Crystal & Space group & Case & Theory & Remark & Result & experiment \\
\hline
Fe2Co3Pt3 & P-4m2, tetragonal & [001] axis strained uniaxially by -2.4% & MACE-MPA-0 (machine-learned potential) & - & volume per atom 13 Å3/atom & - \\
AlS & - & two-dimensional crystal, constrained to the AlSe lattice & HSE06@PBE & - & computed E_gap 2.5 eV & - \\
KIn2CAs & P4mm, tetragonal & constrained to the KIn2CP lattice & TPSS & doubtful & density of states N(E) averaged over approximately EF ± 0.2 eV 0.113 states/eV per atom & - \\
ordered Hf1.5Zr0.5N & Amm2, orthorhombic & +1.5% biaxial strain parallel to (100) & DFT (PBE) & - & a-axis length 3.242 Å; unit-cell parameter b 7.666 Å; unit-cell edge length c 7.735 Å; ρ 11.31 g/cm^3; average nearest-neighbor distance 2.250 Å; minimum first-shell distance around N 2.233 Å & - \\
Hf2N2Te & P-3m1, trigonal & - & DFT (r2SCAN) & - & computed E_gap 0.0 eV & - \\
Si2C3 & I-4m2 & +2.4% uniaxial strain along [001] & GFN1-xTB (tight binding) & - & strain energy 5.683 meV per atom; tension-positive uniaxial stress 7.710 GPa & - \\
LiPbCrF6 & P-31c & - & PBE+U & - & computed lowest unoccupied minus highest occupied band energy on the Brillouin-zone sampling grid (can exceed the band gap, 0 if smaller than 0.1 eV) 3.73 eV & - \\
MoReTe4 & P-6m2, hexagonal & - & TPSS & - & net magnetization 0.1 μB/atom & - \\
NbSeTe & - & two-dimensional crystal, biaxial strain ε∥ = +1% & DFT (PBEsol) & - & average nearest-neighbor distance 2.645 Å; out-of-plane distance between the outermost atoms 3.852 Å; minimum first-shell distance around Nb 2.570 Å; longest Nb–X distance (X = first-shell neighbor) 2.810 Å & - \\
cubic perovskite LiTaO3 & - & - & DFT (PBE) & - & volume per atom 12 Å3/atom & LiTaO3 (R3c): volume 10.56 Å³/atom (diffraction) \\
TlCr3TaO9 & P-6c2, hexagonal & - & PBE+U & - & net magnetization 0.4 μB/atom & - \\
InB2As3 & P-6m2, hexagonal & under 4 GPa pressure & PBE+D3(BJ) & - & volumetric strain -6.698 % & - \\
InAl5N6 & Cm, monoclinic & [100] axis strained uniaxially by -0.5% & PET-OMAD-S (machine-learned potential) & - & volume per atom 11 Å3/atom & - \\
wurtzite GaN & P63mc & +2.4% uniaxial strain along [1-100] & HSE06@PBE & - & computed minimum vertical band gap 3.047 eV & unstrained GaN (wurtzite, P63mc): band gap 3.4 eV (optical) \\
CoIr2Si6 & P-3m1, trigonal & [1-100] axis strained uniaxially by +2% & optB86b-vdW & - & volume per atom 15 Å3/atom & - \\
SnSiO4 & P21/c & - & HSE06@PBE & - & computed E_gap 4.0 eV & - \\
HfZrSi3Ge & Cm & - & PET-OMat-S (machine-learned potential) & - & E_form -0.6 eV per atom & - \\
LiZnSb & P6_3mc, hexagonal & uniaxially strained by +2.4% along [010], zero transverse strain & DFT (LDA) & doubtful: the gap is so narrow that the bands may be inverted & conduction-band effective mass 0.13 m₀ & - \\
TaWS3Te & P3m1 & - & DFT (PBEsol) & - & density of states N(E) averaged over approximately EF ± 0.2 eV 0.530 states/eV per atom & - \\
Pb3MgO4 & P4/mmm, tetragonal & - & DFT (r2SCAN) & doubtful: the cell is unstable against strain in DFT & single-crystal elastic constant C11 156.1 GPa; single-crystal elastic constant C12 56.26 GPa; single-crystal elastic constant C13 19.69 GPa; single-crystal elastic constant C33 17.63 GPa; single-crystal elastic constant C44 -8.50 GPa & - \\
TiMn4Al8 & I4/mmm, tetragonal & +2.25% shear deformation between [110] and [001] & DFT (LDA) & - & density of states N(E) averaged over approximately EF ± 0.4 eV 0.758 states/eV per atom & - \\
CdMnSeTe & Cm, monoclinic & - & DFT (PBEsol) & - & conduction-band effective mass 0.13 m₀ & - \\
Ti2Cr2AlN3 & P6_3mc, hexagonal & -3% biaxial strain parallel to (0001) & DFT (PBE) & doubtful: a reported test of magnetic order or of stability may not show what is said of it & net magnetization 0.5 μB/atom & - \\
ordered In0.5Al0.5N & P-4m2, tetragonal & constrained to the GaAlN2 lattice & PET-MAD-S 1.6 (machine-learned potential) & - & bulk modulus B 318 GPa & - \\